Simulation summary

| Crystal | Symmetry | Functional | Result | lab value |
|---|---|---|---|---|
| Ta$_{2}$SrN$_{4}$ | Cmcm, No. 63 | HSE06 | calculated smallest direct band-gap energy E$_{g}$,dir 1.40 eV; calculated electronic band gap E$_{g}$ with SOC included 1.14 eV | - |
| CaO | - | HSE06 | calculated smallest direct band-gap energy E$_{g}$,dir 5.73 eV; ρ$_{calc}$ 3.37 g/cm^3; formation energy ΔE$_{cp}$ relative to the most competing phases -919 meV atom⁻¹ | smallest direct gap = 7.08 eV (assigned to Γ though others put the least direct gap at X, at an unstated temperature), density = 3.32 g/cm³ (293 K, approximate) |
| tetragonal Na$_{3}$PS$_{4}$ | - | HSE06 | calculated smallest direct band-gap energy E$_{g}$,dir 3.33 eV | band gap = 4.05 eV (powder, UV-vis diffuse reflectance) |
| NaCaBe$_{2}$B$_{2}$O$_{6}$F | Cc, No. 9 | HSE06 | calculated smallest direct band-gap energy E$_{g}$,dir 7.31 eV | - |
| Li$_{4}$O$_{3}$H$_{3}$Br | P2$_{1}$/m, No. 11 | HSE06 | calculated smallest direct band-gap energy E$_{g}$,dir 6.12 eV; ρ$_{calc}$ 1.96 g/cm^3; formation energy ΔE$_{cp}$ relative to the most competing phases -20 meV atom⁻¹ | Li4O3H3Br (phase not stated): density = 1.85 g/cm³ (solid close to peritectic temperature (289 C)) |
| Ni$_{3}$NaO$_{5}$ | Pnma, No. 62 | r2SCAN | calculated smallest direct band-gap energy E$_{g}$,dir 0.63 eV | - |
| CrAlCa$_{2}$O$_{5}$ | Ima2, No. 46 | r2SCAN+U | calculated smallest direct band-gap energy E$_{g}$,dir 2.94 eV | - |
| Mn$_{8}$Ba$_{8}$O$_{21}$ | Pm, No. 6 | HSE06 | calculated smallest direct band-gap energy E$_{g}$,dir 2.54 eV | - |
| Bi2SeS2 | R-3m | HSE06 | calculated smallest direct band-gap energy E$_{g}$,dir 1.22 eV; calculated electronic band gap E$_{g}$ with SOC included 0.47 eV | - |
| V$_{3}$ZrO$_{9}$ | Cc, No. 9 | r2SCAN+U | calculated smallest direct band-gap energy E$_{g}$,dir 0.76 eV | - |
| BeSrF$_{4}$ | P2$_{1}$/c, No. 14 | HSE06 | calculated smallest direct band-gap energy E$_{g}$,dir 10.08 eV | - |
| Ga$_{2}$GeS | I-42d, No. 122 | HSE06 | calculated smallest direct band-gap energy E$_{g}$,dir 1.57 eV | - |
| SiTeS | P21/c | HSE06 | calculated smallest direct band-gap energy E$_{g}$,dir 2.75 eV | - |
| alpha-ZnP2 | P43212 | HSE06 | calculated smallest direct band-gap energy E$_{g}$,dir 2.30 eV; ρ$_{calc}$ 3.53 g/cm^3; formation energy ΔE$_{cp}$ relative to the most competing phases -116 meV atom⁻¹ | smallest direct gap = 2.46 eV (at an unstated temperature), density = 3.51 g/cm³ (tetragonal) |
| AuGaSe2 | I-42d | HSE06 | calculated smallest direct band-gap energy E$_{g}$,dir 0.26 eV | - |
| InLi$_{2}$O$_{2}$F | Pmmn, No. 59 | HSE06 | calculated smallest direct band-gap energy E$_{g}$,dir 4.31 eV | - |
| GaAgTe$_{2}$ | I-42d, No. 122 | HSE06+D3 | calculated smallest direct band-gap energy E$_{g}$,dir 1.39 eV; calculated electronic band gap E$_{g}$ with SOC included 1.17 eV; ρ$_{calc}$ 6.15 g/cm^3; formation energy ΔE$_{cp}$ relative to the most competing phases -19 meV atom⁻¹ | band gap = 1.32 eV (chalcopyrite, 300 K), band gap = 1.32 eV (chalcopyrite, direct), density = 6.05 g/cm³ (chalcopyrite, X-ray) |
| SnAlAgSe$_{4}$ | I-4, No. 82 | HSE06 | calculated smallest direct band-gap energy E$_{g}$,dir 2.09 eV | - |
| scheelite-type ScVO4 | I41/a | HSE06 | calculated smallest direct band-gap energy E$_{g}$,dir 3.98 eV | ScVO4 (I41/amd): optical gap = 3.49 eV (77 K, lowest band of the luminescence excitation spectrum) |
| inverse spinel Fe$_{2}$NiO$_{4}$ | Imma, No. 74 | r2SCAN+U | calculated smallest direct band-gap energy E$_{g}$,dir 2.35 eV | - |
| FeBeTe$_{2}$ | P-4m2, No. 115 | HSE06 | calculated smallest direct band-gap energy E$_{g}$,dir 2.44 eV | - |
| C$_{2}$H$_{6}$TeI$_{2}$ | C2/c, No. 15 | HSE06 | calculated smallest direct band-gap energy E$_{g}$,dir 2.58 eV | - |
| Zn$_{2}$CdMgTe$_{4}$ | I-4, No. 82 | HSE06 | calculated smallest direct band-gap energy E$_{g}$,dir 2.25 eV | - |
| KSbTeO$_{6}$ | Imma, No. 74 | HSE06 | calculated smallest direct band-gap energy E$_{g}$,dir 3.23 eV | - |
| CdAsP | I2$_{1}$2$_{1}$2$_{1}$, No. 24 | HSE06 | calculated smallest direct band-gap energy E$_{g}$,dir 1.76 eV; calculated electronic band gap E$_{g}$ with SOC included 1.16 eV; ρ$_{calc}$ 5.05 g/cm^3; formation energy ΔE$_{cp}$ relative to the most competing phases 37 meV atom⁻¹ | - |
| Y4Al2O9 | P21/c | HSE06 | calculated smallest direct band-gap energy E$_{g}$,dir 6.08 eV; calculated electronic band gap E$_{g}$ with SOC included 6.03 eV | - |
| SnCaBa | Pnma, No. 62 | HSE06 | calculated smallest direct band-gap energy E$_{g}$,dir 0.69 eV; calculated electronic band gap E$_{g}$ with SOC included 0.58 eV | - |
| KCsTe$_{3}$ | Cmc2$_{1}$, No. 36 | HSE06 | calculated smallest direct band-gap energy E$_{g}$,dir 1.18 eV; ρ$_{calc}$ 4.20 g/cm^3; formation energy ΔE$_{cp}$ relative to the most competing phases 24 meV atom⁻¹ | - |
| HgBeTe2 (mercury beryllium telluride) | I-42d | HSE06 | calculated smallest direct band-gap energy E$_{g}$,dir 1.91 eV | - |
| β-GaAgO$_{2}$ | - | HSE06 | calculated smallest direct band-gap energy E$_{g}$,dir 1.94 eV | band gap = 2.19 eV (powder) |
| Fe(C$_{4}$H$_{8}$O$_{2}$)Cl$_{2}$·2H$_{2}$O | P2$_{1}$/c, No. 14 | HSE06 | calculated smallest direct band-gap energy E$_{g}$,dir 4.11 eV | - |
| ZnSn2O5 | Cmcm | HSE06 | calculated smallest direct band-gap energy E$_{g}$,dir 2.97 eV | - |